Computed values

When tetragonal Zr2PdP3 (P-4m2) is calculated with r²SCAN+SOC, the V/N is 17.3 Å^3/atom. We ran OFR2 on sinoite (disilicon dinitride oxide) ((100) biaxial strain, ε = +0.8%) and found that its V/N is 12.1 Å^3/atom. Measurements on unstrained Si2N2O (Cmc21) find a volume of 11.76 Å³/atom (diffraction). We ran GGA-PBEsol on triclinic Ag2AlAsS4 (P1) ((001) biaxial strain, ε = +2.4%) and found that its V/N is 21.3 Å^3/atom. We ran PET-MAD-S 1.6 (machine-learned potential) on orthorhombic Ga3AlPBi3 (Pmm2) and found that its V/N is 28.7 Å^3/atom.